Calculated properties

Crystal  Space group  Functional  Remark  Result  experimental value
Ag2InScO4  P-3m1  PBEsol  doubtful  hole mass (harmonic mean over directions) 0.692 m_e  -
V3Zn6Al2Ga  C2/m  r2SCAN+SOC  -  volume 13.7 Å³/atom  -
monoclinic TaNi  P2_1/m, #11  PBEsol  -  density of states within about 0.2 eV of the Fermi level 1.034 states/eV per atom; mean Fermi velocity 3.150 10⁵ m/s; shear modulus (Hill average) 69.88 GPa; Young's modulus (Hill average) 190.1 GPa; Drude plasma energy (mean over directions) 5.192 eV; resistivity times mean free path, ρλ (mean over directions) 7.309 10⁻¹⁶ Ω m²  -
cadmoselite (CdSe)  -  TM  -  volume 28.5 Å³/atom  volume = 28.05 Å³/atom (diffraction)